First-principles data

DD-r²SCANH predicts that Li2MnCl4 (space group I-42m) has a theoretical Eg of 7.81 eV.
r²SCAN predicts that fluorite-type PtSn2 ([110], [001] shear strain component = +2.25%) has a theoretical Eg of 0.00 eV.
SCAN0 gives CdPb3S3Se (space group R3m) a theoretical Eg of 1.81 eV.
PBEsol predicts that BaErP2O8 (space group P-3m1, #164) (remark: doubtful: the gap is so narrow that the bands may be crossed or inverted) has a theoretical Eg of 0.03 eV.
WC gives ordered Sn0.25Ge0.75S (space group Pmmm, #47) a theoretical Eg of 0.00 eV. Experiment gives Sn0.25Ge0.75S (Pnma) a band gap of 1.4 eV (nanostructure, diffuse reflectance).
HSE06 predicts that SrZnF4 (space group I41/a, #88) ((100) in-plane biaxial strain of +1.5%) has a theoretical Eg of 7.53 eV.
HSE06 predicts that BaAuO2 (space group Cmmm, #65) (remark: doubtful) has a theoretical Eg of 0.46 eV.
HSE06 gives Ba4Bi2S (space group I4/mmm, #139) (pressure: 4.5 GPa) a theoretical Eg of 0.97 eV.
r²SCAN predicts that PbZn3Se3Te (space group Pmm2, #25) (keeping the PbCd3Se3Te lattice) has a theoretical Eg of 1.43 eV.
PBEsol+DMFT predicts that Co3In2 (space group P4/mmm, #123) has a theoretical Eg of 0.00 eV.
mBEEF gives D019 WIr3 (space group P63/mmc, #194) a theoretical Eg of 0.00 eV.
PBEsol+DMFT gives Zr2IrCo (space group R-3m, #166) a theoretical Eg of 0.00 eV.
r²SCAN predicts that GaAl4N2P3 (space group I-4m2, #119) (+0.5% [001] uniaxial strain) has a theoretical Eg of 0.20 eV.
r²SCAN+D3(BJ) gives 1T-silicon ditelluride (+2.4% [1-100] uniaxial strain) a theoretical Eg of 0.00 eV.
r²SCAN gives Ti2CoPd3Ge3 (space group Amm2, #38) a theoretical Eg of 0.00 eV.
DD-RSH-CAM gives B2 magnesium oxide (pressure: 16 GPa) a theoretical Eg of 6.85 eV. When MgO (Fm-3m) at ambient pressure is measured, the band gap is 8.0 eV (probably optical gap).
SOGGA predicts that Zr2NbS3Te3 (space group P3m1, #156) has a theoretical Eg of 0.00 eV.
r²SCAN gives β-NbPt3 (pressure: 10 GPa) a theoretical Eg of 0.00 eV.
r²SCAN+D3(BJ) gives SNF (space group P-421c, #114) a theoretical Eg of 3.77 eV.
TPSS gives BaPdBN (space group P4/nmm, #129) a theoretical Eg of 0.00 eV.
HSEsol gives sulfur (S) (space group Cmcm, #63) (pressure: 4.5 GPa) a theoretical Eg of 1.36 eV. Measurements on S (Fddd) at ambient pressure find a band gap of 2.65 eV (298 K).
HSE06 gives GaBN2 (space group P-4m2, #115) a theoretical Eg of 4.46 eV.
OFR2 predicts that CoNi2Ga3 (space group P4/mmm, #123) has a theoretical Eg of 0.00 eV.
PBEsol predicts that CrMoN2 (space group Cm, #8) has a theoretical Eg of 0.00 eV.